DFT results

* Al2ZnZr3 [P4/mmm]: DFT-PBEsol ΔE_f -0.40 eV per atom
* PtV2Ti2 [I4/mmm]: DFT-PBEsol lowest ω_opt(Γ) (< 0 if imaginary) 119.1 1/cm, phonon contribution to the basal-plane electrical resistivity at 300 K 29.16 μΩ-cm, c-axis electron-phonon resistivity at 300 K 69.36 μΩ-cm, e-ph coupling constant 0.612, average distance an electron travels between collisions at 300 K 2.862 nm
* Cu4Ti3 [I4/mmm]: BLYP near-Fermi-level density of states (DOS, window half-width ≈ 0.2 eV) 0.526 states/eV per atom, spin polarisation of the electronic states near the Fermi level 1.20 %, highest spin moment of any atom 0.333 μB; vs experiment: ordered moment = 0.17 μB (single crystal, for Ti, 5 K, single-crystal neutron diffraction)
* Sn2Ga [C2/m]: HISS near-Fermi-level density of states (DOS, window half-width ≈ 0.2 eV) 0.416 states/eV per atom, avg. Fermi velocity v_F 12.48 10⁵ m/s
* magnesium dibromide (MgBr2) [I-42d]: HSE06+BSE E_b (lowest direct exciton) 0.744 eV, excitation energy of the lowest-lying bright excitonic state 4.793 eV, 589 nm refractive index with excitonic contributions included 1.882
* Ti2PbBaO6 [Pmm2]: DFT-HSE06 ΔE_f -2.85 eV per atom
* Zn2AgLu [Fm-3m]: r2SCAN+SOC ΔE_f -0.26 eV per atom
* Al3Ga4N5As2 [Cm]: DFT-HSE06 near-Fermi-level density of states (DOS, window half-width ≈ 0.4 eV) 0.051 states/eV per atom
* ZnTe [P6422], -0.8% uniaxial strain along [1-100]: DFT-HSE06 calculated lowest direct band-gap energy E_dir 1.400 eV; vs experiment: unstrained ZnTe (cubic, F-43m): band gap = 2.26 eV (300 K)
* cupric sulfide (CuS) [P6_3mc], (0001) biaxial strain, ε = +1.2%: DFT-PBEsol near-Fermi-level density of states (DOS, window half-width ≈ 0.4 eV) 0.772 states/eV per atom, energy relative to the unstrained structure 1.865 meV atom⁻¹, average in-plane normal stress (+ tensile, − compressive) 1.445 GPa
* MgP2 [Pna2_1]: DFT-r2SCAN volumetric mass density 2.078 g/cc, mean nearest-neighbour (NN) spacing 2.291 Å, lattice parameter a 9.832 Å, lattice parameter b 5.362 Å, c 5.230 Å, mean distance d_avg of the 4 nearest atoms from the Mg site 2.567 Å
* SnVO2 [R-3m]: DFT-r2SCAN magnetic moment per atom 0.50 μ_B/atom